{"compound": "Cu2CdGeSe2S2", "space_group": "C2", "method": "r²SCAN", "atomic volume [A^3/atom]": 21.4}
{"compound": "tetragonal Zr₂ReCN", "space_group": "P4/nmm", "method": "PBEsol", "atomic volume [A^3/atom]": 12.7}
{"compound": "monoclinic In₅AsSe₆", "space_group": "C2", "method": "r2SCAN+rVV10", "atomic volume [A^3/atom]": 28.9}
{"compound": "LiMg2AlS4", "space_group": "I-42m", "method": "r²SCAN", "atomic volume [A^3/atom]": 21.3}
{"compound": "monoclinic Ba₂InTaS₆", "space_group": "P2₁/c", "method": "r²SCAN", "atomic volume [A^3/atom]": 24.5}
{"compound": "trigonal SrZn₂Al₂Ge₂", "space_group": "P-3m1", "method": "r²SCAN", "atomic volume [A^3/atom]": 22.1}
{"compound": "MgNi3Ge2", "space_group": "P6mm", "method": "r²SCAN", "atomic volume [A^3/atom]": 14.1}
{"compound": "stibiocolumbite (NbSbO₄)", "experimental value": "volume = 13.47 Å³/atom (diffraction)", "method": "r²SCAN", "atomic volume [A^3/atom]": 13.6}
{"compound": "monoclinic Ba₁₃GeO₁₄", "space_group": "P2₁/m", "method": "r²SCAN", "atomic volume [A^3/atom]": 21.2}
{"compound": "hexagonal Hf₂Zr₃C₃", "space_group": "P6₃/mmc", "method": "r²SCAN", "atomic volume [A^3/atom]": 15.7}
{"compound": "rhombohedral aluminium oxyfluoride", "space_group": "R3m", "method": "r2SCAN+rVV10", "atomic volume [A^3/atom]": 10.4}
{"compound": "monoclinic Sc₄ZrAu₅", "space_group": "C2/m", "method": "revTPSS", "atomic volume [A^3/atom]": 19.2}
{"compound": "monoclinic Cs₂SrSnO₃", "space_group": "P2₁/m", "method": "r²SCAN", "atomic volume [A^3/atom]": 25.3}
{"compound": "Ca3MgTe2Br4", "space_group": "R3m", "method": "r2SCAN+rVV10", "atomic volume [A^3/atom]": 30.9}
{"compound": "Hf3OS5", "space_group": "P21/m", "method": "r2SCAN+rVV10", "atomic volume [A^3/atom]": 20.8}
{"compound": "Fe12O13", "space_group": "P-1", "method": "r2SCAN+U", "atomic volume [A^3/atom]": 10.4}
{"compound": "rhombohedral Li₆LaAs₃", "space_group": "R-3m", "method": "HSE06", "atomic volume [A^3/atom]": 17.1}
{"compound": "tetragonal CaWN₂", "space_group": "I-42d", "method": "r²SCAN", "atomic volume [A^3/atom]": 13.9}
{"compound": "TaMoCN", "space_group": "P3m1", "method": "r²SCAN", "atomic volume [A^3/atom]": 10.6}
{"compound": "monoclinic BaCd(O₂)₂", "space_group": "P2₁/c", "method": "r2SCANh", "atomic volume [A^3/atom]": 14.9}
{"compound": "rhombohedral silver niobium oxide", "space_group": "R-3", "experimental value": "AgNbO3 (Pbcm): volume = 12.15 Å³/atom (292 K, diffraction)", "method": "r²SCAN", "atomic volume [A^3/atom]": 13.5}
{"compound": "cubic CaCo₂O₄", "space_group": "Fd-3m", "method": "r²SCAN", "atomic volume [A^3/atom]": 10.7}
{"compound": "tetragonal Hf₅PtBi₂", "space_group": "I4/mcm", "method": "r2SCAN+rVV10", "atomic volume [A^3/atom]": 21.4}
{"compound": "hexagonal InGaO₃", "space_group": "P6₃/mmc", "experimental value": "volume = 11.42 Å³/atom (diffraction)", "method": "r²SCAN", "atomic volume [A^3/atom]": 11.5}
{"compound": "SrZnO2", "space_group": "P3m1", "experimental value": "SrZnO2 (Pnma): volume = 13.90 Å³/atom (diffraction)", "method": "r²SCAN", "atomic volume [A^3/atom]": 14.9}
{"compound": "monoclinic La₂ScAlO₆", "space_group": "P2₁/c", "method": "HSE06", "atomic volume [A^3/atom]": 12.0}
{"compound": "TmSbTe", "space_group": "P4/nmm", "method": "r2SCAN+rVV10", "atomic volume [A^3/atom]": 26.9}
{"compound": "orthorhombic TlVTeO₆", "space_group": "Ima2", "method": "r2SCAN+U", "atomic volume [A^3/atom]": 14.1}
{"compound": "tetragonal Ca₅La₃Cu₈O₁₆", "space_group": "P4/mmm", "method": "r²SCAN", "atomic volume [A^3/atom]": 12.4}
{"compound": "monoclinic Ca₂InGa₂GeSi₂O₁₂F", "space_group": "P2₁/m", "method": "r²SCAN", "atomic volume [A^3/atom]": 11.8}
{"compound": "orthorhombic Si₂TeS₃", "space_group": "P222₁", "method": "r2SCAN+rVV10", "atomic volume [A^3/atom]": 24.6}
{"compound": "cubic Sr₂MgSnO₆", "space_group": "Fm-3m", "method": "r²SCAN", "atomic volume [A^3/atom]": 13.2}